Computed values

[GGA-PBE] ordered Sr0.5Ca0.5MgH4 [P-3m1, trigonal], with the lattice vectors of SrMg2FeH8: computed smallest direct gap = 0.984 eV
[GGA-PBE] CoLi8O6 [P63cm, hexagonal]: largest spin moment on one atom = 0.705 μB
[SevenNet-0+D3(BJ) (machine-learned potential)] TaAs [I41md, tetragonal] (remark: without LO-TO splitting): highest zone-center phonon = 228 cm-1 [measured: highest zone-centre phonon = 261 cm⁻¹ (at room temperature, by polarised Raman scattering, on a single crystal)]
[GGA-PBE] low quartz (SiO2): computed smallest direct gap = 5.968 eV [measured: SiO2 (P42/mnm): optical gap = 8.75 eV (single crystal, 290 K, optical absorption threshold)]
[GGA-PBEsol] CuFeLa4O8 [Cmmm, orthorhombic], -0.8% (010) biaxial strain: longest distance from Fe to its first shell of neighbours = 1.874 Å, strain normal to the (010) plane = 0.593 %
[HSE03] VSeS [P-6m2, hexagonal], with the lattice vectors of WSeS: computed band gap = 0.00 eV
[GGA-PBE] NiCo2Pd [P21/m, monoclinic] (remark: doubtful: it includes the strain energy of another functional's geometry): formation energy = 0.06 eV/atom
[LDA] ordered Cd0.5Zn0.5Te [P3m1, trigonal] (remark: without LO-TO splitting): highest zone-center phonon = 182 cm-1
[MACE-MPA-0 (machine-learned potential)] rock-salt PbSe [Fm-3m], +1% biaxial strain in the (111) plane: volume = 30.5 Å³/atom [measured: unstrained PbSe (Fm-3m): volume = 28.45 Å³/atom (120 K, diffraction)]
[PET-MAD-S 1.6 (machine-learned potential)] Sn2La3Ca3 [Pmmm, orthorhombic]: shear modulus (Hill average) = 17.63 GPa, Young's modulus (Hill average) = 45.74 GPa
[GGA-PBE] 2H-ZnS: shear modulus (Hill average) = 32.39 GPa, Young's modulus (Hill average) = 84.00 GPa, elastic constant C11 = 114.7 GPa, elastic constant C12 = 51.10 GPa, elastic constant C13 = 38.63 GPa [measured: shear modulus = 33.3 GPa (single crystal), Young's modulus = 87.3 GPa (single crystal), C11 = 122 GPa (single crystal, ultrasonic), C12 = 60 GPa (single crystal, ultrasonic), C13 = 50.9 GPa]
[GW (G₀W₀@PBE)] ordered Sn0.25Si0.75O2 [C2, monoclinic]: computed smallest direct gap = 6.597 eV